First-principles data

According to MVS, Ni5Ag3 in Cmmm (constrained to the Pd5Ag3 lattice) (remark: doubtful) has a DOS within ~0.2 eV of EF of 1.670 states/eV per atom.
According to DFT-LDA, hafnium monosilicide in Fm-3m has a DOS within ~0.2 eV of EF of 0.262 states/eV per atom, a mean carrier speed at the Fermi energy of 4.469 10⁵ m/s and a ΔE (vs. Pnma phase) of 293.9 meV atom⁻¹.
At the r2SCAN-L level, Cu2ZnPbO4 in C2/m shows a DOS within ~0.2 eV of EF of 0.323 states/eV per atom.
According to DFT (PBEsol), HfNbNiSi3 in Amm2 has a DOS within ~0.2 eV of EF of 0.488 states/eV per atom, an isotropic shear modulus μ (Hill approximation) of 77.71 GPa, an aggregate Young's modulus Y (VRH) of 199.7 GPa, a polycrystalline Poisson's ratio ν (Hill average) of 0.285, a longitudinal wave velocity of the polycrystalline aggregate of 5.811 km/s and a speed of sound (shear waves, polycrystal) of 3.188 km/s.
At the DFT-LDA level, Nb5W2 in R-3m shows a DOS within ~0.2 eV of EF of 0.991 states/eV per atom.
According to rMS-RPBEl, Zr4N3 in Cmmm has a DOS within ~0.2 eV of EF of 0.377 states/eV per atom.
According to HSE06 hybrid DFT, Sr2Cr3As2O2 in I-4m2 ((001)-plane biaxial strain: -2%) has a DOS within ~0.2 eV of EF of 0.251 states/eV per atom, a spin polarization ratio near the Fermi energy of 32.59 %, a largest local spin magnetic moment μ_spin of 3.601 Bohr magnetons, an energy difference ΔE with respect to the unstrained lattice of 8.134 meV atom⁻¹ and a direction-averaged in-plane stress σip (positive for tension) of -3.584 GPa. In the lab, unstrained Sr2Cr3As2O2 (I4/mmm) shows an ordered moment of 2.19 μB (for Cr, 4 K, neutron powder diffraction).
At the r2SCAN meta-GGA level, SrCa2Zn3 in P4/mmm shows a DOS within ~0.2 eV of EF of 0.675 states/eV per atom, an unscreened plasma energy averaged over polarisation directions of 5.444 eV, an ab-plane unscreened plasma frequency of 5.682 eV, a Drude plasma frequency for light polarized along c of 4.935 eV, a bulk resistivity × MFP, directional mean of 12.00 10⁻¹⁶ Ω m² and a ρ0λ within the basal plane of 11.09 10⁻¹⁶ Ω m².
At the optB88-vdW level, BAl4PSb4 in R3m shows a DOS within ~0.2 eV of EF of 0.029 states/eV per atom.
At the DFT (PBEsol) level, CrB-type NbB in Cmcm (+0.8% biaxial strain in the (001) plane) shows a DOS within ~0.2 eV of EF of 0.243 states/eV per atom, a mean carrier speed at the Fermi energy of 5.938 10⁵ m/s, an energy difference ΔE with respect to the unstrained lattice of 2.615 meV atom⁻¹ and a direction-averaged in-plane stress σip (positive for tension) of 4.591 GPa.
According to DFT-LDA, Ag3ZnAl6 in P-3m1 (remark: doubtful) has a DOS within ~0.2 eV of EF of 0.318 states/eV per atom.
According to HISS, NbW3 in Immm (at 2 GPa) has a DOS within ~0.2 eV of EF of 0.291 states/eV per atom and a mean carrier speed at the Fermi energy of 8.979 10⁵ m/s.
According to PBEsol+SOC, chromium sesquiselenide in R-3c has a DOS within ~0.2 eV of EF of 0.131 states/eV per atom, a largest local spin magnetic moment μ_spin of 3.058 Bohr magnetons and a largest orbital moment magnitude on any atom of 0.004 Bohr magnetons. Experimentally, Cr2Se3 (R-3) has an ordered moment of 2.6 μB (for Cr, 6.5 K, quoted from the magnetic structure study of Adachi et al.).
According to DFT (PBEsol), SrLaAg2Ga2 in P-3m1 (+1.2% uniaxial deformation along [11-20]) has a DOS within ~0.2 eV of EF of 0.834 states/eV per atom, an energy difference ΔE with respect to the unstrained lattice of 0.573 meV atom⁻¹ and a stress along the uniaxial loading direction (positive for tension) of 0.764 GPa.
At the v2-sregTM level, SiSe2F5 in C2/m shows a DOS within ~0.2 eV of EF of 0.116 states/eV per atom.
According to r2SCAN meta-GGA, ZnGe in C2/m (remark: doubtful: it relaxed to a cell whose proportions differ from the given one's by over 8%) has a DOS within ~0.2 eV of EF of 0.183 states/eV per atom, a mean carrier speed at the Fermi energy of 9.850 10⁵ m/s, an unscreened plasma energy averaged over polarisation directions of 5.466 eV and a bulk resistivity × MFP, directional mean of 18.76 10⁻¹⁶ Ω m².